LiPdPtBe (space group F-43m) | r2SCAN | density: 11.31 g/cm³ | energy above competing phases: 5 meV/atom | cohesive energy: 4.42 eV/atom | states at Fermi level: 0.22 per eV per atom
CsH (space group Pm-3m) | r2SCAN+rVV10 | mean electron effective mass: 0.54 electron masses
Mg2PtSi (space group P63/mmc) | isotropic Eliashberg theory in PBEsol | superconducting temperature by isotropic Eliashberg theory: 0.0 K
SrBeAsP (space group P2₁/m), temperature: 300 | Boltzmann equation in PET-OMAD (on a structure that the potential relaxed and DFT didn't) | free path beyond which half of the heat is carried at 300 K by the Boltzmann equation in a learned potential: 9.6 nm
RbYS₂ (space group R-3m) | r2SCAN | electronic permittivity: 4.41 | lowest optical vibration: 78 cm⁻¹ | top vibration frequency: 314 cm⁻¹
Sr2CuSbI2 (space group R3m) | r2SCAN+rVV10 | theoretical Kane energy of the transition across the least direct gap: 8.37 eV
Cs₃PO₄ (space group Imm2), gap: HSE06, wavelength: 589, thickness: 500 | an independent-particle absorption spectrum (r2SCAN, shifted to HSE06's gap) | Abbe number: 54.7
TcAuZn₂ (space group P4/mmm) | r2SCAN | formation energy: -0.02 eV per atom
Ca3B2C4N4 (space group C2/m) | r2SCAN+rVV10 | static dielectric constant: 11.6
Ta₂Ni₂H₃ (space group Cm) | r2SCAN | volume: 9.3 Å³ per atom
ThPd₂ (space group Cmcm) | r2SCAN | spin polarisation of the current, negative for the minority spin: 0.0 %
K3OI (space group Pm-3m) | r2SCAN, of the electrons alone, at long wavelengths | birefringence: 0.000 | refractive index: 1.724
WZ InAs | HSE06+D3 (remark: without LO-TO splitting) | highest zone-center phonon frequency: 226 cm⁻¹ [lab value: InAs (P63mc): highest zone-centre phonon 217.2 cm⁻¹ (nanostructure, 78 K, Raman scattering)]
Sn₃Se₂S₄ (space group P-3m1) | r2SCAN+rVV10 | volume: 24.4 Å³ per atom
TlAcSe₂ (space group R-3m) | r2SCAN | volume: 34.6 Å³ per atom
InO(OH) (space group Pmn2₁) | a switching path (energies and Berry phases in r2SCAN+rVV10) | ideal switching field: 25.0 MV/cm